{"compound": "YInO2", "space_group": "R3m", "method": "DFT-r2SCAN", "D_calc [g/cm3]": 5.41, "energy above the convex hull of competing phases [meV per atom]": 292, "E_coh per atom [eV atom⁻¹]": 5.56}
{"compound": "CuNi3O4", "space_group": "Cmmm", "method": "r2SCAN+U", "heat of formation [eV atom⁻¹]": -1.09}
{"compound": "MgBe3Te4", "space_group": "Pmn21", "method": "r2SCAN+rVV10", "calculated minimum direct energy gap [eV]": 2.65}
{"compound": "Sc2AlSi2 (100) surface", "space_group": "P4/mbm", "method": "DFT-PBEsol", "surface energy [J/m^2]": 1.54}
{"compound": "Mg2Zn5Al2O14H14Br4Cl2F4", "space_group": "P-1", "method": "r2SCAN+rVV10", "bulk modulus [GPa]": 37}
{"compound": "PbSn2GeTe4", "space_group": "Cm", "method": "DFT-HSE06", "calculated minimum direct energy gap [eV]": 0.23}
{"compound": "MgNi2Si", "space_group": "Fm-3m", "method": "DFT-PBEsol", "modulus of elasticity in shear [GPa]": 57, "tensile modulus [GPa]": 152}
{"compound": "Er15Ga2Si14", "space_group": "Pmma", "method": "r2SCAN+rVV10", "remark": "4f moments left out", "magnetization M [μB per atom]": 0.00}
{"compound": "Hg4Cd4PoTe7", "space_group": "F-43m", "method": "r2SCAN+rVV10", "modulus of elasticity in shear [GPa]": 13, "tensile modulus [GPa]": 35}
{"compound": "spinel cadmium thioaluminate", "method": "r2SCAN+rVV10", "volume [Å^3/atom]": 19.3, "experimental value": "CdAl2S4 (I-4): volume 22.82 Å³/atom (diffraction)"}
{"compound": "Hf4C3Br2", "space_group": "P-3m1", "method": "DFT-r2SCAN", "heat of formation [eV atom⁻¹]": -1.23}
{"compound": "Na2BaNb4O8", "space_group": "P6_3/mmc", "method": "r2SCAN+rVV10", "volume [Å^3/atom]": 12.9}